Calculated properties

DFT (LDA) gives WMo [Amm2] (-1.5% uniaxial strain along [010]) a computed band gap E_g of 0.0 eV.
DFT (r2SCAN) gives ZnS [P63mc] a computed band gap E_g of 2.7 eV. Experimentally, ZnS (phase not stated) has a band gap of 3.8 eV (direct).
hybrid DFT (HSE06) predicts that orthorhombic chromium sulfide bromide [Pmmn, No. 59] (NM calculation) has a computed band gap E_g of 0.0 eV. When CrSBr (FeOCl type, Pmmn) is measured, the band gap is 1.5 eV (electronic gap, approximate).
HSE06@PBE predicts that monoclinic Li4YSbO6 [C2, No. 5] has a computed band gap E_g of 5.4 eV.
hybrid DFT (HSE06) gives trigonal Zn5HgSe2Te4 [P3m1, No. 156] (with the lattice vectors of Cd5HgSe2Te4) a computed band gap E_g of 0.2 eV.
LAK gives monoclinic GeSn3O8 [C2/m, No. 12] a computed band gap E_g of 1.9 eV.
HSEsol predicts that orthorhombic InGaTe2 [I222, No. 23] (remark: doubtful: the k-points may have missed a band edge, or a crossing of bands) has a computed band gap E_g of 0.5 eV.
GW (G₀W₀@PBE) predicts that monoclinic YInGa2Al2P6 [Cm, No. 8] has a computed band gap E_g of 2.0 eV.
DFT (LDA) gives tetragonal GeSb2Se2Te2 [I-4m2, No. 119] a computed band gap E_g of 0.0 eV.
GW (G₀W₀@PBEsol) gives cubic rubidium cadmium fluoride [Pm-3m, No. 221] a computed band gap E_g of 6.1 eV.
HSE06@PBE predicts that tetragonal Hf3ZrO8 [I-42m, No. 121] has a computed band gap E_g of 6.4 eV.
hybrid DFT (HSE06) gives rhombohedral BiSb3Se3Te3 [R3m, No. 160] (+2.4% biaxial strain in (001), no Poisson relaxation) a computed band gap E_g of 0.3 eV.
DFT (PBE) predicts that HfZr2SnO8 [Amm2] (+1% biaxial strain in the (010) plane, other dimensions held) has a computed band gap E_g of 2.7 eV.
HSE06@PBE predicts that trigonal Mg4S2SeTe [P3m1, No. 156] (-1.5% equibiaxial strain in (0001)) has a computed band gap E_g of 2.0 eV.
PW91 predicts that orthorhombic K4Sb2O5 [Amm2, No. 38] (-2.4% strain applied along the [001] axis) (remark: doubtful: the gap is so narrow that the bands may be crossed or inverted) has a computed band gap E_g of 0.0 eV.
WC predicts that Ba2LaCu3O7 [Pmmm] (+0.8% biaxial strain in the (001) plane) has a computed band gap E_g of 0.0 eV.
AM05 gives orthorhombic hafnium monosilicide [Cmmm, No. 65] a computed band gap E_g of 0.0 eV.
rSCAN predicts that tetragonal KBaI3 [P4/mbm, No. 127] has a computed band gap E_g of 3.8 eV.
DFT (r2SCAN) gives diamond (carbon) (-2% equibiaxial strain in (001)) a computed band gap E_g of 4.1 eV. Experiment gives unstrained C (diamond II, Fd-3m) a band gap of 5.47 eV.
GW (G₀W₀@PBEsol) predicts that ZrTiO4 [I-4m2] has a computed band gap E_g of 3.8 eV. In the lab, ZrTiO4 (alloy, Pbcn) shows a band gap of 3.65 eV (diffuse reflectance at room temperature).
DFT (PBEsol) gives tetragonal Cd3F2Br4 [I4/mmm, No. 139] a computed band gap E_g of 1.6 eV.
PBE0@PBE predicts that SbNbF8 [Cmmm] has a computed band gap E_g of 4.4 eV.
rev-vdW-DF2 predicts that orthorhombic Cr4OS3Cl4 [Pmm2, No. 25] (with the lattice vectors of Cr4OS3Br4) (remark: doubtful: the gap is so narrow that the bands may be crossed or inverted) has a computed band gap E_g of 0.0 eV.
DFT (PBE) gives B1 rubidium chloride (-3% equibiaxial strain in (001)) a computed band gap E_g of 5.0 eV. Experimentally, unstrained RbCl (rocksalt, Fm-3m) has a band gap of 8.2 eV (80 K, direct, Γ15(3/2)-Γ1 interband threshold, optical absorption).